crystal & space group & system & method & remark & result & measured \\
\hline
orthorhombic PdNbSi & Pnma & - & optB88-vdW & doubtful: it includes the strain energy of another functional's geometry & formation energy -0.59 eV/atom & - \\
L12 Pt₃Co & - & Ta_Pt, 1 in 24 & r²SCAN+rVV10 & doubtful & net spin moment of the cell 22.34 μB & - \\
tetragonal In₃Pd₄Hf & I4/mmm & neutral Pd_Hf, 32-atom cell & r2SCAN & - & density of states within about 0.4 eV of the Fermi level 0.336 states/eV per atom & - \\
Ti2ZnSb3 & P-4m2 & Cd substituting for Zn, 1 in 4 & r2SCAN & - & substitution energy 0.58 eV & - \\
MgLa2Pt3Sn4 & P-4m2 & neutral La vacancy, 30-atom cell & r2SCAN & - & mean outward shift of the defect site's first shell of neighbours -0.009 Å; largest shift of a host atom 0.117 Å & - \\
monoclinic Ba₄Se₂IBr & P2/m & neutral V_I, 32-atom cell, from the pure elements & r2SCAN & - & formation energy 3.62 eV & - \\
monoclinic SnZnCu₂SeTe₃ & Cm & - & r2SCAN & - & density of states within about 0.4 eV of the Fermi level 0.127 states/eV per atom & - \\
tetragonal AlPd₃La₂Si₄ & P4̄m2 & neutral V_Si (site 1 of 3), 40-atom cell, from the pure elements & r2SCAN & - & formation energy 1.29 eV & - \\
cubic AuLaCaGe & F4̄3m & neutral Geᵢ, 32-atom cell, from the pure elements & PET-OMAD-S (machine-learned potential) & doubtful & formation energy 1.21 eV & - \\
trigonal Zn₇CdS₆Te₂ & P3m1 & - & HSE06 & doubtful: it includes the strain energy of another functional's geometry & formation energy -0.78 eV/atom & - \\
BiZnTi & - & slab cut parallel to the (001) plane, about 14 Å thick ({001} on the underlying tetragonal axes), with Sn for the outermost Bi & SOGGA & - & work function 4.23 eV & - \\
trigonal CdScCsBr₆ & P312 & - & HSE06 & - & lattice constant a 7.106 Å; lattice constant c 8.161 Å & - \\
tetragonal In₄PtMg & I4/mcm & - & HSE06 & - & density of states within about 0.4 eV of the Fermi level 0.333 states/eV per atom & - \\
CaZnGa3 & I-4m2 & (100) surface, 4.2 Å film & PBEsol & doubtful & density of states within about 0.2 eV of the Fermi level 0.425 states/eV per atom & - \\
Cs2Pt3Te4 & Fmmm & (110) surface, 9.0 Å film & SOGGA & doubtful: it includes the strain energy of another functional's geometry & surface energy 0.71 J/m2 & - \\
tetragonal Cu₂Ag(110) & I4/mmm & 5.7 Å film & HSE06 & doubtful: it includes the strain energy of another functional's geometry & surface energy 1.08 J/m2 & - \\
orthorhombic Ni₂W(110) & Immm & 10.6 Å film & HSE06 & - & calculated band gap 0.00 eV & - \\
Cu3Ge & P63/mmc & - & r²SCAN+rVV10 & - & density of states within about 0.2 eV of the Fermi level 0.266 states/eV per atom & - \\
chalcopyrite copper indium sulfide & I4̄2d & Tl_In, 10% Tl & HSE06 & - & calculated widest gap near the Fermi level 1.134 eV; calculated gap between filled and empty levels 1.134 eV & undoped CuInS2 (I-42d): band gap 1.5 eV (optical absorption and thermoreflectance) \\
monoclinic Au₂PtLa₈(110) & C2/m & 10.0 Å film & HSE06 & - & work function 2.74 eV & - \\
orthorhombic AlPt₄Sc₂Ge(010) & Amm2 & 7.0 Å film & PBEsol & - & surface energy 1.80 J/m2 & - \\
cubic calcium fluoride & Fm3̄m & - & PBEsol & - & Poisson's ratio (Hill average) 0.292; longitudinal speed of sound in a polycrystal 6.645 km/s; transverse speed of sound in a polycrystal 3.601 km/s; elastic Debye temperature 504.8 K & Poisson's ratio 0.29 (fluorite, isotropic polycrystal average), longitudinal speed of sound 6.68 km/s (fluorite), transverse speed of sound 3.62 km/s (fluorite, isotropic polycrystal average), Debye temperature 470 K (fluorite) \\
PtNi3O6 & R3 & neutral O vacancy (site 2 of 2), 40-atom cell & r2SCAN & - & calculated widest gap near the Fermi level 0.327 eV; calculated gap between filled and empty levels 0.327 eV & - \\
monoclinic Al₅P₄Sb & Cm & - & PBEsol & - & calculated smallest direct gap 0.696 eV & - \\
monoclinic TiNb₂HfO₈ & C2 & neutral V_Nb, 36-atom cell, from the pure elements & SevenNet-l3i5 (machine-learned potential) & - & formation energy 0.85 eV & - \\
orthorhombic cadmium telluride(010) & Pbca & 4.6 Å film & r2SCAN & - & ionization potential 5.86 eV & CdTe (phase not stated): ionisation energy 5.78 eV (p-type, quoted as hole affinity) \\
Sn2PbCdTe4 & Cmmm & - & PET-OMAD-S (machine-learned potential) & - & shear modulus (Hill average) 20.11 GPa; Young's modulus (Hill average) 52.22 GPa; highest zone-centre vibration of the computed cell 122.5 cm⁻¹; energy of mixing from Pb3CdTe4 and Sn3CdTe4 in the Cmmm structure -5.445 meV/atom; Poisson's ratio (Hill average) 0.299; longitudinal speed of sound in a polycrystal 3.100 km/s & - \\
orthorhombic SnGaAg₂Sr(010) & Imm2 & 4.5 Å film & PET-OMAD-S (machine-learned potential) & - & surface energy 0.79 J/m2 & - \\
monoclinic Rh₈WMo₃ & Cm & - & WC & - & density of states within about 0.4 eV of the Fermi level 0.780 states/eV per atom & - \\
tetragonal AlNi₂Nb(110) & P4/mmm & 9.8 Å film & HISS & - & work function 4.39 eV & - \\
monoclinic PdPb₂Cl₆ & P2₁/c & - & HSE06 & - & lattice constant a 9.525 Å; lattice constant b 6.626 Å; lattice constant c 7.914 Å; β of the conventional cell 89.48 ° & a = 9.037, b = 6.224, c = 8.162 Å (single crystal, single-crystal X-ray diffraction, on the paper's own axes) \\
orthorhombic PdPtFe₃Mn(110) & Pmm2 & 4.3 Å film & vdW-DF & - & calculated band gap 0.00 eV & - \\